Compound  Space group  Case  Theory  Remark  Result  measured
GaAlP2  R3m  -4.5% biaxial strain in the (0001) plane  PBE  -  cell parameter a 3.709 Å; c-axis lattice parameter 19.82 Å; theoretical density 3.347 g/cm^3; ⟨dNN⟩ 2.274 Å; min. P–1NN distance 2.211 Å; longest center-to-vertex distance in the P coordination polyhedron 2.337 Å  -
B8CaMg  Pmn21, #31  -  PBE+D3  doubtful: it includes the strain energy of another functional's geometry  formation energy per atom -0.3 eV per atom  -
CHfNTa  Pmm2, #25  -  rVV10  -  near-Fermi-level density of states (DOS, window half-width ≈ 0.2 eV) 0.643 states/eV per atom  -
copper (Cu)  Fm-3m, #225  P = 9 GPa  PBEsol  -  volume per atom 11 Å³ per atom  Cu (Fm-3m) at ambient pressure: volume = 11.81 Å³/atom (diffraction)
Ge2Sc2Te5  P-3m1, #164  biaxially strained by -2.4% in the (0001) plane  HSEsol  -  calculated min. direct gap 1.171 eV  -
C2WZr  R-3m, #166  -  PBEsol  -  volume per atom 11 Å³ per atom  -
AuPtTi2  P4/mmm, #123  -  RPBE  -  near-Fermi-level density of states (DOS, window half-width ≈ 0.2 eV) 1.328 states/eV per atom  -
Pb2SSe  P4/mmm  +1% uniaxial strain along [001]  PBEsol  without LO-TO splitting  highest-frequency Γ mode without LO–TO splitting 96 cm-1  -
GaInMg  I-4m2, #119  -  PET-MAD-S 1.6 (machine-learned potential)  -  elastic modulus C11 42.90 GPa; elastic modulus C12 34.57 GPa; elastic modulus C13 38.55 GPa; elastic modulus C33 41.66 GPa; elastic modulus C44 -15.20 GPa  -
GaIn3O8Zn2  R-3m, #166  biaxially strained by +1.2% in the (0001) plane  PET-OMat-S (machine-learned potential)  -  volume per atom 13 Å³ per atom  -
C2N3Zr5  I4/mmm, #139  -  MACE-MPA-0 (machine-learned potential)  -  formation energy per atom -1.4 eV per atom  -
Zn8S5Se3  P3m1  -  PBEsol  -  cell parameter a 3.861 Å; c-axis lattice parameter 25.27 Å; theoretical density 4.683 g/cm^3; ⟨dNN⟩ 2.345 Å; min. S–1NN distance 2.313 Å; longest center-to-vertex distance in the S coordination polyhedron 2.346 Å  -
AgAu  R-3m, #166  initial structure: CuPt type  PET-OMAD-S (machine-learned potential)  -  energy relative to the R-3m phase -19.05 meV per atom  -
O16Si3Sn9  C222, #21  -  r2SCAN  -  theoretical density 5.810 g/cm^3; ⟨dNN⟩ 1.913 Å; cell parameter a 11.73 Å; b-axis lattice constant 11.98 Å; c-axis lattice parameter 5.728 Å; ⟨dNN⟩ (Si site, 6-fold coordination) 1.829 Å  -
TlCu2TaS4  Ama2  +1.2% biaxial strain in the (001) plane  PBE  -  calculated electronic band gap 1.8 eV  -
Ta4NbN5  Amm2  -  PBEsol  -  volume per atom 11 Å³ per atom  -
C3GeSi3Sn  Pmm2, #25  -  GFN1-xTB (tight binding)  -  volume per atom 14 Å³ per atom  -
Al5As4P  R3m, #160  -  r2SCAN+D3(BJ)  -  conduction-band effective mass 0.32 m_e  -
CoMgO2  Pmn21, #31  biaxially strained by +1% in the (010) plane  AM05  -  net spin moment 0.8 μB/atom  -
Ga3InSb4  R3m, #160  -  WC  -  formation energy per atom -0.1 eV per atom  -
Co3Fe  Pm-3m  -  PW91  doubtful  average electron speed at the Fermi level 3.076 10⁵ m/s  -
Ge3MoSi5W3  P4mm, #99  -  PET-OMAD-S (machine-learned potential)  -  volume per atom 14 Å³ per atom  -
SSeZr  P3m1, #156  -  PBE0@PBE  -  calculated min. direct gap 2.929 eV  -
CuAu-ordered AsGa2Sb  -  -  LDA  -  K0 62 GPa  -